DFT results

Crystal  Space group  Theory  Remark  ΔEf [eV per atom]  measured
tetragonal V5RuFe4  P4/mmm  PBEsol  -  -0.18  -
hexagonal Ti3Zr3VBi2  P-62m  PBEsol  -  -0.26  -
trigonal CoPd3Sn4  P-3m1  r2SCAN+rVV10  -  -0.36  -
Ni3Co7  C2/m  PBEsol  -  0.00  -
tetragonal TiNi4Ge5  P4/mmm  mBEEF  doubtful: it includes the strain energy of another functional's geometry  -0.19  -
Ga4PAs3  Amm2  rSCAN  -  -0.47  -
hexagonal zinc monosulfide  -  PBEsol  -  -0.83  ZnS (sphalerite, F-43m): formation enthalpy = -206 kJ/mol (298 K)
A15 niobium-three-tin  -  OFR2  -  -0.21  NbSn0.3333 (alloy, Pm-3n): formation enthalpy = -21.59 kJ/mol (298 K, Knudsen effusion mass spectrometry at high temperature)
orthorhombic C2N2O3  Pnma  PBEsol  doubtful: it includes the strain energy of another functional's geometry  0.49  -
orthorhombic C3H20N4S10  Fmm2  rVV10  -  -0.22  -
tetragonal La2Pt4InPb3  P-4m2  r2SCAN  -  -0.71  -
cubic TaW2Cu  Fm-3m  r2SCAN  -  0.47  -
tetragonal FeNi5Al  P4/mmm  r2SCAN  not the ground state; doubtful  0.00  -
trigonal SnW2S8  P-3m1  rev-vdW-DF2  -  -0.20  -
monoclinic Sn2Hg3Se2Te3  C2/m  LDA  doubtful: it includes the strain energy of another functional's geometry  -0.23  -
orthorhombic NbRh2Co  Ama2  PET-OMat-S (machine-learned potential)  -  -0.37  -
trigonal VWS2Se2  P-3m1  r2SCAN+D3(BJ)-ATM  -  -0.89  -
cubic Ti3Ni  Pm-3n  HSE06  doubtful: it includes the strain energy of another functional's geometry  -0.12  -
cubic Ir2Si  Fm-3m  r2SCAN  -  -0.54  -
trigonal Cd3Hg3SSe5  P3m1  PBEsol  -  -0.37  -
trigonal PbCd2SSe2  P3m1  PET-OMat-S (machine-learned potential)  -  -0.50  -
trigonal Mg5HgSe3Te3  P3m1  SevenNet-l3i5 (machine-learned potential)  -  -0.88  -
CdGePSb  I212121  PBEsol  -  0.03  -
orthorhombic Zr3PbC  Cmcm  MACE-MPA-0 (machine-learned potential)  -  -0.58  -
tetragonal CdHfN2  I41/amd  AM05  doubtful: it includes the strain energy of another functional's geometry  -0.75  -
cubic KOsO3  Pm-3m  r2SCAN  -  -1.40  -
monoclinic CrTa4NbGe6  P2/m  LDA  doubtful: it includes the strain energy of another functional's geometry  0.11  -
orthorhombic ScCoGeC  Pmc21  LDA  doubtful: it includes the strain energy of another functional's geometry  -0.09  -
rhombohedral RbK2Cu3Sb2  R-3m  HSE06  -  -0.34  -
Al5Sb4As  R-3m  HSE06  -  -0.03  -
trigonal SnGeSi2O8  P3  LDA  doubtful: it includes the strain energy of another functional's geometry  -2.32  -
hexagonal KScS2  P63/mmc  PBEsol  -  -1.82  -